Computed values

FePt2 (I4/mmm), using the FeNi2 cell parameters; DFT-r2SCAN; magnetization M: 1.12 μB per atom
MnS (Fm-3m), at 2 GPa; DFT-PBEsol; magnetization M: 1.98 μB per atom
S6SeSn2TaTeV (P3m1), (0001) plane strained biaxially by +2.4%; rVV10; magnetization M: 0.10 μB per atom
Fe2NiPt (P4/mmm); RPBE; magnetization M: 1.69 μB per atom
Pt3Se8V (P2/m); PBE+D3(BJ); magnetization M: 0.13 μB per atom
Al2B6Co (R-3m); DFT-r2SCAN; magnetization M: 0.25 μB per atom
B2FeMn (P2_1/m), (001) plane strained biaxially by +0.5%; DFT-PBE; magnetization M: 0.80 μB per atom [measured: unstrained B2FeMn (alloy, Pnma): saturation moment per atom 0.6816 μB (magnetometry)]
CoPdPtZn (Pmm2), (100) plane strained biaxially by +1%; DFT-PBEsol; magnetization M: 0.59 μB per atom
Hf2TiCrN4 (P2/m), +1% biaxial strain in the (100) plane; DFT-PBE; magnetization M: 0.00 μB per atom
HfSe4V (P-3m1); DFT-r2SCAN; magnetization M: 0.18 μB per atom
Fe5Co2Pt2Ni (P4/mmm), +2% uniaxial strain along [110]; DFT-r2SCAN; magnetization M: 1.98 μB per atom
CdCuO2 (R3m), +1% [0001] uniaxial strain, lateral dimensions fixed; SCAN; magnetization M: 0.25 μB per atom
GdRu2Ge2 (I4/mmm), -0.5% biaxial strain in the (001) plane; r2SCAN+rVV10; magnetization M: 1.44 μB per atom [measured: unstrained GdRu2Ge2 (I4/mmm): saturation moment per atom 1.4 μB (in a saturating field, 2 K, vibrating-sample magnetometry)]
Nb2TiVO8 (C2/m), +4.5% shear strain between [010] and [001]; r2SCAN+rVV10; magnetization M: 0.23 μB per atom
MoSe4V (Cmmm); DFT-PBE; magnetization M: 0.07 μB per atom
FeMnNi2 (Pmmm); DFT-PBEsol; magnetization M: 1.86 μB per atom
iron arsenide (FeAs) (P6_3/mmc); DFT-PBEsol (remark: not the ground state); magnetization M: 0.42 μB per atom
RbPdFeF5 (Imma); DFT-r2SCAN; magnetization M: 0.00 μB per atom
CrN2Ta (P4/mmm), FM; DFT-PBE; magnetization M: 0.60 μB per atom
Hf2CoPt3Si4 (C222); DFT (LDA) (remark: doubtful: the smearing may have much effect on the result); magnetization M: 0.02 μB per atom
Ba2O6RuTi (C2/m); revTPSS; magnetization M: 0.20 μB per atom
Bi2FeIrO6 (P4mm); DFT-PBE; magnetization M: 0.47 μB per atom
KRb3Ni2O4 (Amm2); LDA+U; magnetization M: 0.40 μB per atom
Ag2CoSn (Pm), FM; r2SCAN+rVV10; magnetization M: 0.41 μB per atom
Co2GdGe2 (I4/mmm); DFT-r2SCAN (remark: doubtful); magnetization M: 1.43 μB per atom
BePb2SrTi (P4/nmm); MS2 (remark: doubtful); magnetization M: 0.38 μB per atom
BiMnO5Pb (C2/m); PBE+U; magnetization M: 0.25 μB per atom
CaCu5O6 (P3m1); DFT-PBE; magnetization M: 0.25 μB per atom
Bi2CrTi4 (I4/mcm); DFT-PBE; magnetization M: 0.00 μB per atom
sarcopside-type Ni3P2O8 (P21/c), at 6 GPa; DFT-PBEsol; magnetization M: 0.46 μB per atom
MnFe2B2O6 (Pnnm); DFT-r2SCAN; magnetization M: 0.00 μB per atom
BaFeO3 (Pm-3m), using the SrFeO3 cell parameters; DFT-PBE; magnetization M: 0.70 μB per atom [measured: unstrained BaFeO3 (cubic perovskite, Pm-3m): saturation moment per atom 0.7 μB (powder, in a saturating field, magnetisation)]